Calculated properties

| formula | space group | case | functional | remark | result | experiment |
|---|---|---|---|---|---|---|
| MgZrNi₂ | #225 | +0.75% [001]/[110] shear strain | EAM (force field) | - | lowest optical phonon at the zone centre (negative if imaginary) 166.6 cm⁻¹ | - |
| TlGaAlP₃ | #156 | - | SCAN+rVV10 | - | volume 22.2 Å³/atom | - |
| SrInSnH | #156 | - | MGGAC | - | mean electron mass 0.27 m_e | - |
| Sr₂CaSnTe₄ | #10 | - | HSE06 | - | calculated smallest direct gap 2.337 eV | - |
| BeAl₂Te₃Se | #1 | uniaxially strained by -1.5% along [100] | r²SCAN | - | static permittivity 9.0 | - |
| RbNaTeCl₆ | #149 | - | LDA | - | energy of formation -1.35 eV/atom | - |
| HgBe3S3Se | R3m | +1% uniaxial strain along [11-20] | PBEsol | doubtful | mean electronic relative permittivity 6.588; long-wavelength refractive index (mean over directions) 2.567 | - |
| Ti₂Ge | #139 | - | PBEsol | - | phonon-limited resistivity at 300 K 45.8 μΩ cm | - |
| Ag₃NbSeTe₃ | #160 | with the lattice vectors of K₃NbSeTe₃ | AM05 | - | calculated band gap 1.14 eV | - |
| MgHg₂SSe₂ | #71 | - | mTASK | - | calculated band gap 0.00 eV | - |
| AuTaF₆ | #132 | - | PBEsol | without LO-TO splitting | top optical phonon 673 cm-1 | - |
| NbSnO₄ | #198 | - | HSE06 | - | energy of formation -1.89 eV/atom | - |
| Ga₄AlAsSb₄ | #160 | - | r²SCAN | - | volume 27.8 Å³/atom | - |
| Hf₂NbGa | #123 | - | PET-OMAD-S (machine-learned potential) | - | elastic constant C11 126.5 GPa; elastic constant C12 135.2 GPa; elastic constant C13 89.79 GPa; elastic constant C33 151.2 GPa; elastic constant C44 59.74 GPa | - |
| Ti₆O | #65 | - | MACE-MPA-0 (machine-learned potential) | - | volume 14.9 Å³/atom | Ti6O (P-31m): volume = 15.43 Å³/atom (diffraction) |
| LaYRu₂Co₂B₄ | #21 | uniaxially strained by -0.75% along [100] | PBEsol | - | lowest optical phonon at the zone centre (negative if imaginary) 117.4 cm⁻¹ | - |
| lithium niobate-type MgTiO₃ | - | - | HSE06+BSE | - | binding energy of the lowest direct exciton 0.861 eV; energy of the lowest bright exciton 4.476 eV; refractive index at 589 nm with excitons 2.297 | MgTiO3 (geikielite (hexagonal), R-3): refractive index = 2.19 (mean index) |
| SrPdBi₂O₆ | #146 | - | r²SCAN+D3(BJ)-ATM | - | lowest optical phonon at the zone centre (negative if imaginary) 62.60 cm⁻¹; mean electronic relative permittivity 6.967; long-wavelength refractive index (mean over directions) 2.639 | - |
| AuSn2 | Pnnm | +3% biaxial strain in the (010) plane | HSE06 | - | calculated band gap 0.00 eV | unstrained AuSn2 (Pbca): band gap = 0 eV (a metal, no gap) |
| Ni2CuAl | P4/mmm | - | r²SCAN | - | bulk modulus 187 GPa | - |
| Cs₂Sn₂BrCl₅ | #8 | - | r²SCANh+SOC | - | calculated band gap 3.34 eV | - |
| Ni₂VPO₇ | #8 | - | r²SCAN | - | energy of formation -2.02 eV/atom | - |
| LiGaS₂ | #122 | - | HSE06 | - | calculated band gap 4.22 eV | LiGaS2 (Pna21): band gap = 3.93 eV (300 K, optical absorption) |
| BaY₂O₄ | #227 | - | r²SCAN+D3(BJ) | - | hole mass (harmonic mean over directions) 1.421 m_e | - |
| ZnTe | P3m1 | - | HSE06 | - | calculated smallest direct gap 2.368 eV | ZnTe (F-43m): band gap = 2.26 eV (298 K) |
| TaAg₂In | #10 | - | vdW-DF | - | energy of formation 0.34 eV/atom | - |
| Sn₂Ge₅Si | #156 | - | LDA | - | calculated band gap 0.00 eV | - |
| ZnPd₂Cu | #225 | - | MS0 | - | volume 13.3 Å³/atom | - |
| Ag2CuAl3 | P3m1 | - | r²SCAN+D3(BJ)-ATM+SOC | - | density of states within about 0.2 eV of the Fermi level 0.254 states/eV per atom | - |
| AlBP₂ | #156 | pressurized to 6 GPa | HSE12 | - | calculated smallest direct gap 2.552 eV | - |
| TlPF₆ | #166 | (0001) biaxial strain, ε = +1.6% | r²SCAN | doubtful: two programs disagree under PBEsol | lattice constant a 7.542 Å; shortest distance from Tl to its first shell of neighbours 3.038 Å; longest distance from Tl to its first shell of neighbours 3.049 Å | - |
| MgBeZn₂S₄ | #160 | - | HSE06 | - | energy of formation -1.12 eV/atom | - |